the Li$_{5}$NBr$_{2}$(010) surface (space group Immm) (slab thickness = 12.0 Å) was studied in HISS, where its E$_{vac}$ − E$_{VBM}$ equals 4.0 eV.
Within LDA, a N dopant on a S site (NS) (site 1 of 2) in Zn$_{3}$S$_{2}$Se (space group P3m1) (25% N-doped) (remark: doubtful: the moment doesn't fit the electron count, so bands are partly filled on this k-mesh) is found to have a net magnetic moment of the simulation cell (spin only) of 0.641 Bohr magnetons and a largest atomic spin magnetic moment of 0.618 Bohr magnetons.
Within PBEsol, a P dopant on a C site (PC) in LaCo$_{3}$CuC (space group P6/mmm) (1 of 6 replaced) is found to have an energy of substitution of -1.0 eV.
A Mn dopant on a Bi site (MnBi) in Bi$_{2}$Sb$_{2}$SeTe$_{5}$ (space group C2/m) (1 of 6 replaced) was studied in B1WC (remark: doubtful: the moment doesn't fit the electron count, so bands are partly filled on this k-mesh), where its calculated widest DOS gap near the Fermi level E$_{F}$ equals 0.573 eV, its calculated E$_{LUMO}$ − E$_{HOMO}$ equals 0.000 eV, its net magnetic moment of the simulation cell (spin only) equals 4.481 Bohr magnetons and its largest atomic spin magnetic moment equals 4.310 Bohr magnetons.
Within PBEsol, Hf$_{2}$Pt$_{9}$Bi (space group P4/mmm) is found to have an average DOS within approximately ±0.4 eV of the Fermi level of 0.439 states/eV per atom.
Within PBEsol, the Ba$_{2}$CN$_{2}$Br$_{2}$(010) surface (space group C2/m) (slab thickness = 11.5 Å) is found to have a calculated E$_{gap}$ of 3.1 eV.
A thin film exposing the (100) face of MnAl (around 8 Å in thickness, indices relative to the ordered structure's axes) was studied in PBEsol, where its calculated E$_{gap}$ equals 0.0 eV.
Within r2SCAN+rVV10, the Sc$_{2}$CrF$_{8}$(110) surface (space group C2/m) (slab thickness = 10.2 Å) is found to have an E$_{vac}$ − E$_{VBM}$ of 5.5 eV.
Within r2SCAN, a Ru dopant on a Ta site (RuTa) in anti-CdI2-type Ta$_{2}$C (1 of 18 replaced) is found to have a length of lattice vector a of 3.104 angstrom, a unit-cell edge length c of 4.913 angstrom, a ⟨d$_{NN}$⟩ (dopant site, 3-fold coordination) of 2.174 angstrom and a relative change in mean atomic volume of -1.004 %.
Within r2SCAN, the CaAs$_{2}$(001) surface (space group Pnma) (slab thickness = 10.4 Å) is found to have an electron work function of 3.5 eV.
Within HSE06, a Co dopant on a Ru site (CoRu) in L21 NbRu$_{2}$Al (1 of 16 replaced) (remark: doubtful) is found to have an average DOS within approximately ±0.4 eV of the Fermi level of 0.217 states/eV per atom.
Within r2SCAN-L, AlVO4 (space group Cmcm) is found to have a hole effective mass (harmonic mean over directions) of 1.990 m_0.
the SrCo$_{2}$PAs(100) surface (space group I4mm) (slab thickness = 3.8 Å) was studied in PBEsol, where its electron work function equals 4.6 eV.
Within r2SCAN, the Nb$_{4}$InC$_{2}$Se(11$\bar{2}$0) surface (space group P$\bar{6}$m2) (slab thickness = 8.1 Å) is found to have a mean distance to the closest neighbouring atom of 2.310 angstrom, a distance between the top and bottom atomic planes of the slab of 7.617 angstrom and a minimum interatomic distance of 2.059 angstrom.
A Cr dopant on an Al site (CrAl) in YAP (YAlO$_{3}$) (1 of 8 replaced) was studied in r2SCAN-L, where its calculated widest DOS gap near the Fermi level E$_{F}$ equals 3.011 eV and its calculated E$_{LUMO}$ − E$_{HOMO}$ equals 3.011 eV.
A Re dopant on a Si site (ReSi) in eulytine (Bi$_{4}$Si$_{3}$O$_{12}$) (1 of 6 replaced) was studied in r2SCAN, where its net magnetic moment of the simulation cell (spin only) equals 0.999 Bohr magnetons and its largest atomic spin magnetic moment equals 0.780 Bohr magnetons.
Within HSEsol, a Ni dopant on a Co site (NiCo) in CoCu$_{6}$Al (space group Pmmm) (1 of 4 replaced) is found to have an average DOS within approximately ±0.4 eV of the Fermi level of 0.261 states/eV per atom, a near-E$_{F}$ spin polarization of -3.33 %, a net magnetic moment of the simulation cell (spin only) of 2.124 Bohr magnetons and a largest atomic spin magnetic moment of 2.018 Bohr magnetons.
As measured, ZrSiO4 (I41/amd) has a band gap of 7.1 eV (estimate from synchrotron-excited luminescence spectra). Within HSE06, ZrSiO$_{4}$ (space group I4$_{1}$/amd) is found to have a calculated widest DOS gap near the Fermi level E$_{F}$ of 6.467 eV and a calculated E$_{LUMO}$ − E$_{HOMO}$ of 6.467 eV.
When CaF2 (Fm-3m) is measured, the surface energy is 0.45 J/m² (experimental). the alpha-CaF$_{2}$(311) surface (slab thickness = 21.2 Å) was studied in vdW-DF3-opt2 (remark: doubtful: it includes the strain energy of another functional's geometry), where its surface formation energy equals 1.1 J m-2.
the L12 ScRh$_{3}$(311) surface (slab thickness = 4.7 Å) was studied in r2SCAN, where its surface formation energy equals 2.3 J m-2.
Within r2SCAN-L, Ca5Mg (space group P-6m2) is found to have an average DOS within approximately ±0.4 eV of the Fermi level of 1.195 states/eV per atom.
Within HSE12, the PtAgBi$_{2}$(10$\bar{1}$0) surface (space group P$\bar{3}$m1) (slab thickness = 7.7 Å) (remark: doubtful: it includes the strain energy of another functional's geometry) is found to have a surface formation energy of 0.6 J m-2.
Within PBEsol, the LaAuSi(11$\bar{2}$0) surface (space group P$\bar{6}$m2) (slab thickness = 8.6 Å) is found to have a surface formation energy of 1.4 J m-2.
the K$_{2}$MgGeS$_{4}$(100) surface (space group I$\bar{4}$2m) (slab thickness = 11.4 Å) was studied in PBEsol, where its surface formation energy equals 0.3 J m-2.
Y$_{3}$TiO$_{6}$ (space group R3) was studied in r2SCAN, where its volume per atom equals 13 A^3/atom.
the TiPd$_{2}$In(10$\bar{1}$0) surface (space group P6$_{3}$/mmc) (slab thickness = 7.6 Å) was studied in r2SCAN, where its electron work function equals 4.4 eV.
Within HSE06+D3, Ga$_{4}$SeS$_{3}$ (space group C2/m) is found to have a volume per atom of 23 A^3/atom.
Within r2SCAN, a Ta dopant on a Ti site ($\mathrm{Ta_{Ti}}$) in TiV$_{5}$Pd$_{2}$ (space group P$\bar{4}$m2) (1 of 4 replaced) is found to have an energy of substitution of 0.5 eV.
KRhSe$_{2}$ (space group P$\bar{3}$m1) was studied in HSE06, where its length of lattice vector a equals 3.816 angstrom, its unit-cell edge length c equals 7.281 angstrom, its mass per unit volume equals 5.425 g/cc, its mean distance to the closest neighbouring atom equals 2.706 angstrom and its minimum interatomic distance equals 2.517 angstrom.
Within HISS, the (100) surface of HgP2 (space group Pna21) (4.9 Å film) is found to have a calculated E$_{gap}$ of 2.1 eV.
Within LDA, a neutral vacant Cu site (VCu) in K$_{2}$CuP (space group Cmcm) (32-atom supercell) (remark: doubtful) is found to have a net magnetic moment of the simulation cell (spin only) of 0.001 Bohr magnetons and a largest atomic spin magnetic moment of 0.000 Bohr magnetons.
Within LDA, the (100) surface of LaScRhSi2 (space group I-4m2) (8.3 Å film) is found to have an average DOS within approximately ±0.2 eV of the Fermi level of 0.744 states/eV per atom.